| Formula | Space group | Case | Functional | Remark | Result | experiment |
|---|---|---|---|---|---|---|
| WAl | Imma, orthorhombic | - | DFT (PBEsol) | - | mean atomic volume 15 Å³ per atom | - |
| ordered Ge₀.₂₅Si₀.₇₅ | P4̄m2, tetragonal | (001) in-plane biaxial strain of -4.5%, no out-of-plane cell relaxation | DFT (PBEsol) | without LO-TO splitting | top zone-centre optical mode 534 cm^-1 | Ge0.25Si0.75 (diamond-type random alloy, Fd-3m): highest zone-centre phonon 502 cm⁻¹ (film, 300 K, Raman scattering) |
| GaB₅N₃P₃ | P6̄m2, hexagonal | - | DFT-LDA | - | calculated band-gap energy 0.5 eV | - |
| TaRuS₄ | P2₁/c, monoclinic | P = 5 GPa | DFT (PBE) | - | calculated band-gap energy 0.0 eV | - |
| CaF2 | P42/mnm | - | HSE06@PBE | - | calculated band-gap energy 8.9 eV | CaF2 (Fm-3m): band gap 12.0 eV |
| Sb₂CoFeO₆ | R3, rhombohedral | - | DFT (PBE) | - | largest local spin magnetic moment μ_spin 3.742 Bohr magnetons | - |
| ilmenite-type MgSnO3 | R-3 | -1.5% biaxial strain in the (0001) plane | DFT (PBEsol) | - | calculated min. direct gap 3.054 eV | - |
| Sr₃P₄ | Fdd2, orthorhombic | uniaxial strain ∥ [001]: +4.5% | HSE06@PBE | - | calculated min. direct gap 1.749 eV | - |
| tantalum pentoxide | Pmmn, orthorhombic | - | HSE06 hybrid DFT | - | calculated band-gap energy 3.8 eV | Ta2O5 (Amm2): band gap 4.0 eV (powder, diffuse reflectance) |
| ScInN2 | Cmmm | - | r2SCAN meta-GGA | doubtful | hole conductivity effective mass (directional harmonic mean) 0.679 mₑ | - |
| Sr₃SiSe | P3m1, trigonal | P = 1 GPa | PBE+D3(BJ) | doubtful | hole conductivity effective mass (directional harmonic mean) 0.437 mₑ | - |
| SnWS₄ | P2/m, monoclinic | - | r2SCAN+rVV10 | - | ρ 5.625 g/cc; average distance from each atom to its closest neighbor 2.437 angstrom; cell parameter a 5.658 angstrom; b 3.460 angstrom; lattice parameter c 6.501 angstrom; lattice angle β of the conventional cell 92.28 degrees | - |
| scandium tantalate | P4̄m2, tetragonal | using the YTaO₄ cell parameters | r2SCAN meta-GGA | - | calculated band-gap energy 3.0 eV | - |
| SnSiO4 | F-43m | - | DFT (PBE) | - | conduction-band effective mass 0.47 mₑ | - |
| ordered Si₀.₅Ge₀.₅ | R3̄m, rhombohedral | -0.5% biaxial strain parallel to (0001) | PET-MAD-S 1.6 (machine-learned potential) | - | mean atomic volume 21 Å³ per atom | - |
| Au4VO4 | I-42m | +3% uniaxial strain along [001] | DFT (PBEsol) | - | mean transverse normal strain -1.144 % | - |
| ordered In₀.₇₅Ga₀.₂₅Se₀.₇₅S₀.₂₅ | P3m1, trigonal | -2% biaxial strain parallel to (0001) | PBE+D3(BJ) | - | mean atomic volume 27 Å³ per atom | - |
| InAlO₃ | Pm3̄m, cubic | - | DFT (PBEsol) | doubtful | N(E) within ~0.2 eV of E_F 0.262 states/eV per atom | - |
| HfTiTaN₃ | P3m1, trigonal | - | DFT-LDA | - | mean atomic volume 10 Å³ per atom | - |
| SnGe7 | R3 | +1.2% biaxial strain in the (0001) plane | DFT (PBE) | - | calculated band-gap energy 0.0 eV | SnGe7 (alloy, Fd-3m): band gap 0.44 eV (film, 295 K, micro-photoluminescence peak of the direct band-edge emission) |
| FeCoNi₂ | Pmma, orthorhombic | - | revPBE | - | total magnetic moment per atom 1.4 Bohr magnetons per atom | - |
| ordered Cd₀.₅Mg₀.₅S₀.₅Se₀.₅ | P3m1, trigonal | +1% biaxial strain parallel to (112̄0) | rSCAN | - | calculated band-gap energy 1.7 eV | - |
| NbV2WSi8 | Pmmm | - | DFT (PBEsol) | - | N(E) within ~0.4 eV of E_F 0.344 states/eV per atom | - |
| CaCuO₂ | P4/mmm, tetragonal | - | MS2 | - | N(E) within ~0.2 eV of E_F 0.167 states/eV per atom; mean magnitude of the group velocity on the Fermi surface 7.029 10⁵ m/s | - |
| Pt2GeSi | Pmn21 | - | PET-OMat-S (machine-learned potential) | - | mean atomic volume 16 Å³ per atom | - |
| ordered ReS₁.₂₅Se₀.₇₅ | P3m1, trigonal | using the W₄S₅Se₃ cell parameters | PBE+D3(BJ) | - | calculated band-gap energy 0.0 eV | - |
| In5AlN6 | P31m | - | PET-OMat-S (machine-learned potential) | - | mean atomic volume 15 Å³ per atom | - |
| SnSi4C5 | R3m | +3% biaxial strain in the (0001) plane | GFN1-xTB (tight binding) | - | mean atomic volume 12 Å³ per atom | - |
| orthorhombic bismuth nickelate | - | +3% biaxial strain parallel to (001) | DFT-LDA | - | mean atomic volume 11 Å³ per atom | - |
| Al3As2PO12 | C2 | -1.6% uniaxial strain along [001] | CHGNet 0.3.0 (machine-learned potential) | - | energy relative to the unstrained structure 0.544 meV per atom; uniaxial stress σ (positive in tension) -0.738 GPa | - |
| NaAlI4 | - | sheet | r2SCAN meta-GGA | - | conduction band minimum below the vacuum level 4.0 eV | - |
| ordered In₀.₂₅Ga₀.₂₅Al₀.₅As₀.₂₅Sb₀.₇₅ | Pm, monoclinic | - | r2SCAN meta-GGA | - | calculated min. direct gap 0.420 eV | - |